formula	symmetry	case	theory	remark	result	lab value
orthorhombic MgZnHfO$_4$	Imma	-	DFT-HSE06	-	calculated smallest direct gap 5.123 eV	-
tetragonal AgInTe$_2$	I$\bar{4}$2d	4 GPa	DFT-PBEsol	-	calculated smallest direct gap 0.256 eV	AgInTe2 (I-42d) at ambient pressure: smallest direct gap 1.12 eV (300 K, absorption)
monoclinic C$_4$H$_6$	C2/m	-1.5% (001) biaxial strain	rVV10	-	calculated smallest direct gap 4.716 eV	-
monoclinic Cd$_6$S$_2$Se$_3$Te	Cm	+1.6% biaxial strain in (001), no Poisson relaxation	DFT-PBEsol	-	calculated smallest direct gap 0.245 eV	-
cubic SnO$_2$	Fd$\bar{3}$m	-	BLYP	-	calculated smallest direct gap 1.368 eV	SnO2 (rutile, P42/mnm): band gap 3.8 eV (powder, UV-vis-NIR diffuse reflectance)
hexagonal Cs$_3$Cl$_2$Br	P$\bar{6}$m2	-	HSE06@PBE	-	calculated smallest direct gap 5.702 eV	-
monoclinic PbH$_4$	C2/c	2 GPa	PBE0	-	calculated smallest direct gap 5.521 eV	-
rhombohedral Li$_2$HCl	R$\bar{3}$m	+3% (0001) biaxial strain	vdW-DF-cx	-	calculated smallest direct gap 3.993 eV	-
In4Al2P3As3	P3m1	on the lattice of In4Ga2P3As3	DFT-HSE06	-	calculated smallest direct gap 1.333 eV	-
tetragonal GeO$_2$	I4/m	-	r2SCAN+rVV10	-	calculated smallest direct gap 3.678 eV	GeO2 (rutile, P42/mnm): band gap 4.68 eV
triclinic C$_{34}$H$_{20}$F$_4$O$_2$	P$\bar{1}$	-	r2SCAN+rVV10	-	calculated smallest direct gap 1.175 eV	-
tetragonal Bi$_3$O$_4$I	P4/mmm	-	DD-RSH-CAM	-	calculated smallest direct gap 2.843 eV	-
monoclinic C$_2$H$_4$N$_2$S$_2$	P2$_1$/c	-	DFT (LDA)	-	calculated smallest direct gap 2.053 eV	-
tetragonal Ba$_2$TiSnO$_6$	P4/mmm	uniaxial ε_[001] = +1.5%, ε$_⊥$ = 0	DFT-HSE06	-	calculated smallest direct gap 3.455 eV	-
orthorhombic ZnSiO$_3$	Ibam	+1% [001] uniaxial strain	DFT-PBEsol	-	calculated smallest direct gap 3.554 eV	-
CsCl-type CaTe	-	0.5 GPa	DFT-HSE06	-	calculated smallest direct gap 0.378 eV	-
orthorhombic InGaSTe	Ima2	-	MGGAC	-	calculated smallest direct gap 0.893 eV	-
orthorhombic Pb$_5$Sn$_2$Te$_7$	Immm	Immm-type order, 29% pairs of dissimilar atoms	DFT-HSE06	-	calculated smallest direct gap 0.843 eV	-
triclinic C$_2$Cl$_{16}$Si$_6$	P$\bar{1}$	3 GPa	rVV10	-	calculated smallest direct gap 4.189 eV	-
tetragonal Ga$_2$Te$_5$	I4/m	-	DFT-HSE06	-	calculated smallest direct gap 1.682 eV; hole mass (harmonic mean over directions) 0.457 m_e	Ga2Te5 (I4/m): smallest direct gap 1.36 eV (film, optical absorption corrected for scattering)
trigonal Ag$_2$ClI	P3m1	uniaxial ε_[11$\bar{2}$0] = +1.5%, ε$_⊥$ = 0	GFN1-xTB (tight binding)	-	calculated smallest direct gap 2.305 eV	-
triclinic Ag$_2$CdZn$_3$Ga$_2$S$_8$	P1	-3% [010] uniaxial strain	HSEsol	-	calculated smallest direct gap 2.508 eV	-
ilmenite CdSnO$_3$	-	-	GW (G₀W₀@HSE06)	-	calculated smallest direct gap 3.211 eV	band gap 3.07 eV (ilmenite)
Pb2BeSTe2	I4/mmm	at 4.5 GPa	DFT-PBEsol	-	calculated smallest direct gap 0.993 eV	-
tetragonal Sr$_3$TiSiO$_7$	I4mm	-	HSEsol	-	calculated smallest direct gap 3.709 eV	-
monoclinic Be$_2$Sn$_2$P$_3$Sb	C2	-	DFT-HSE06	-	calculated smallest direct gap 1.137 eV; hole mass (harmonic mean over directions) 0.191 m_e	-
Ga2Se3S2	Cm	-	DFT-PBEsol	-	calculated smallest direct gap 1.926 eV	-
trigonal Pb$_5$CdS$_3$Te$_3$	P3m1	-	DFT-HSE06	-	calculated smallest direct gap 0.725 eV; median energy of the optical transitions 2.849 eV	-
orthorhombic LiGe$_2$P$_3$	Imm2	-	DFT-HSE06	-	calculated smallest direct gap 1.070 eV; hole mass (harmonic mean over directions) 0.623 m_e; shear modulus (Hill average) 35.78 GPa; Young's modulus (Hill average) 89.78 GPa; Poisson's ratio (Hill average) 0.255; longitudinal speed of sound in a polycrystal 5.702 km/s	-
monoclinic Cu$_2$HgGeSTe$_3$	Cm	-	DFT-HSE06	doubtful	calculated smallest direct gap 0.502 eV	-
monoclinic Cd$_4$HfGeO$_8$	C2/m	using the Zn$_4$HfGeO$_8$ cell parameters	DFT-r2SCAN	-	calculated smallest direct gap 1.655 eV	-
Ga2Al2PAs3	P3m1	+2% uniaxial strain along [0001], other dimensions held	DFT-HSE06	-	calculated smallest direct gap 1.784 eV; hole mass (harmonic mean over directions) 0.223 m_e; energy relative to the unstrained cell 4.500 meV/atom; uniaxial stress, positive in tension 3.183 GPa	-